DFT results

formula	symmetry	case	theory	calculated Eg [eV]	measured
Sr₂CuInO₃S	P4/nmm, no. 129	+1.6% biaxial strain in the (001) plane	r²SCAN+D3(BJ)-ATM	1.25	unstrained Sr2CuInO3S (P4/nmm): band gap = 2.29 eV (powder, diffuse reflectance)
PdP2	C2/c	-2.4% uniaxial strain along [001]	r2SCAN meta-GGA	0.59	unstrained PdP2 (C2/c): band gap = 0.65 eV
ScZrZnCd	I4/mmm, no. 139	on the lattice of YZrZnCd	r²SCAN+SOC	0.00	-
Be₂HgSSe₂	Cmc2₁, no. 36	-	HSE06 hybrid DFT	2.85	-